DFT results

Formula & Symmetry & System & Theory & Volume [Å³/atom] & experimental value \\
\hline
Cu3SiSe4 & I-42m & - & GGA-PBE & 21.1 & - \\
Sr5I2O12 & R-3 & spin polarisation off & GGA-PBE & 15.1 & - \\
CsAgO & I4/mmm & - & r2SCAN+rVV10 & 26.2 & volume = 26.96 Å³/atom (diffraction) \\
(H3O)UO2(PO4)·3H2O & P2_1 & - & r2SCAN+rVV10 & 9.9 & - \\
BeZr2N3F & P2_1 & - & r²SCAN & 11.4 & - \\
WOCl3 & C2/m & - & GGA-PBE & 28.3 & - \\
BiMnNbO6 & P312 & - & r²SCAN & 12.6 & - \\
RbAl(SeO4)2 & P-3m1 & - & r²SCAN & 15.9 & - \\
Rh2Pd2AuIn6 & P4/mmm & - & GGA-PBE & 19.4 & - \\
ordered ZnTe0.6S0.4 & I-4m2 & - & r2SCAN+rVV10 & 24.4 & - \\
Na3Co3Ge2O10 & C2/m & - & r²SCAN & 10.6 & - \\
Li5CuS3 & P3m1 & - & r²SCAN & 14.9 & - \\
LiCr5S8 & P-1 & - & r²SCAN & 16.7 & - \\
LaCoN & P6_3/mmc & - & r²SCAN & 19.8 & - \\
Ca5Sn3 & P6_3/mcm & - & r2SCAN+rVV10 & 31.8 & - \\
RhAsS & Pca2_1 & spin polarisation off & r²SCAN & 16.3 & - \\